formula; space group; case; method; remark; result; experiment
Mo3InC2; P63/mmc, hexagonal; -; HSE06; -; lowest optical phonon at the zone centre (negative if imaginary) 34.94 cm⁻¹; -
NiAs-type NbS; -; -; PBEsol; -; elastic Debye temperature 537.4 K; -
B20 CrSi; -; -1.5% isotropic strain within the (110) plane; r2SCAN; -; volume 11.6 Å³/atom; unstrained CrSi (P213): volume 12.33 Å³/atom (diffraction)
Ga7N2P2Sb3; R3m, rhombohedral; -; PET-OMat-S (machine-learned potential); -; energy of formation 0.01 eV/atom; -
Bi3SbO2S4; Cm, monoclinic; -; PBEsol; -; mean electron mass 0.25 m_e; -
Hf4FeCu3; Pmmm, orthorhombic; +1.6% isotropic strain within the (001) plane; PBEsol; -; "longest distance from Cu to its first shell of neighbours 3.217 Å; strain normal to the (001) plane -1.477 %"; -
VNi; R-3m, rhombohedral; -; HSE06; doubtful: it includes the strain energy of another functional's geometry; energy relative to the CsCl type structure 325.1 meV/atom; -
Pd3Ni3GeSi5; P4mm, tetragonal; -; HSE06; -; lowest optical phonon at the zone centre (negative if imaginary) 71.18 cm⁻¹; -